| Formula | Space group | System | Theory | Calculated energy band gap [eV] | experiment |
|---|---|---|---|---|---|
| SrPtCu | P-6m2, hexagonal | - | DFT (PBEsol) | 0.00 | - |
| ScAgSe2 | P3m1, trigonal | at the lattice parameters of ScAgS2 | hybrid DFT (HSE06) | 1.73 | - |
| ordered LiAgSe0.5S0.5 | Pm, monoclinic | - | DFT (PBEsol) | 0.65 | - |
| Al4AsP3 | P3m1 | - | hybrid DFT (HSE06) | 2.46 | - |
| BiO2 | C2/c, monoclinic | - | hybrid DFT (HSE06) | 2.34 | optical gap 2.0 eV (at an unstated temperature) |
| YVO4 | P2/c | on the lattice of InVO4 | HSE12s | 4.02 | unstrained YVO4 (zircon, I41/amd): band gap 3.8 eV (single crystal, optical absorption and reflectance) |
| ordered Rb0.5Li0.5Cl | Cmcm, orthorhombic | - | r2SCAN+D3(BJ) | 5.96 | - |
| L12 Ni3Fe | - | biaxially strained by +2.4% in the (001) plane | HSE12s | 0.00 | - |